Simulation summary

Compound & Symmetry & Case & Method & Result & observed \\
\hline
tetragonal Pb$_2$SnSi$_{13}$ & P$\bar{4}$2m & - & PET-MAD-S 1.6 (machine-learned potential) & mean atomic volume 23 Å³/atom & - \\
scheelite-type YVO4 & I41/a & -4.5% uniaxial strain along [001], other dimensions held & HSE06 & avg. NN distance r$_{NN}$ 1.806 Å; shortest Y nearest-neighbour distance 2.305 Å; longest Y–neighbour distance in the first coordination sphere 2.341 Å & - \\
trigonal IrLiS$_2$ & P$\bar{3}$m1 & - & r²SCAN & m$_h$* (harmonic average over directions) 0.774 m₀; shear modulus (VRH average) 46.46 GPa; E$_{VRH}$ 117.1 GPa; elastic constant C$_{11}$ 211.0 GPa; elastic constant C$_{12}$ 66.44 GPa & - \\
rhombohedral BiGaS & R$\bar{3}$m & - & LDA & density of states within about 0.2 eV of the Fermi energy 0.266 states/eV per atom & - \\
BaSrAgCuO4 & Pmmm & - & PBEsol+DMFT & long-time d-shell moment in the paramagnet (maximum over sites) 0.014 μB; highest instantaneous on-site magnetic moment of the d electrons 0.392 μB; quasiparticle mass enhancement 1.004 & - \\
monoclinic Zn$_2$Cd$_2$Se$_3$Te & C2 & - & evGW0@r²SCAN & calculated direct band gap 1.820 eV & - \\
IrF4 & Fdd2 & - & r²SCAN & lattice parameter along the a axis 9.246 Å; b 9.734 Å; cell length c 5.667 Å; crystallographic density D$_x$ 6.987 g cm⁻³; avg. NN distance r$_{NN}$ 1.927 Å; shortest Ir nearest-neighbour distance 1.873 Å & a = 9.64 Å (296 K, X-ray powder diffraction, on the paper's own axes) \\
rhombohedral CuAg$_4$Cl$_5$ & R3m & (0001) plane strained biaxially by +1.6% & PBEsol & calculated band gap E$_g$ 0.3 eV & - \\
hexagonal V$_2$CSb & P6$_3$/mmc & (0001) plane strained biaxially by +4.5% & PET-MAD-S 1.6 (machine-learned potential) & mean atomic volume 14 Å³/atom & - \\
monoclinic SrGe$_2$Br$_6$ & C2/m & - & LDA & mean atomic volume 30 Å³/atom & - \\
tetragonal NiCuPt$_4$W$_2$ & P4/nmm & - & MACE-MPA-0 (machine-learned potential) & wavenumber of the lowest-lying optical phonon at the Brillouin zone centre (negative if imaginary) 53.28 1/cm & - \\
Pb$_2$SeTe & - & two-dimensional crystal & vdW-DF3-opt2 & calculated band gap E$_g$ 1.0 eV & - \\
tetragonal SnPb$_4$S$_3$Se$_2$ & I4/mmm & (110) plane strained biaxially by +3.6% & r²SCAN & mean atomic volume 29 Å³/atom & - \\
Hf5Al & P-62m & on the lattice of Ti5Al & r²SCAN & avg. NN distance r$_{NN}$ 2.822 Å; average distance from the Hf site to its 12 nearest neighbors 2.885 Å & - \\
tetragonal Al$_2$ZnLaGe & I4mm & - & r²SCAN & formation enthalpy -0.5 eV/atom & - \\
rhombohedral Ta$_5$CN$_4$ & R$\bar{3}$m & under 1.5 GPa & PBEsol & mean atomic volume 11 Å³/atom & - \\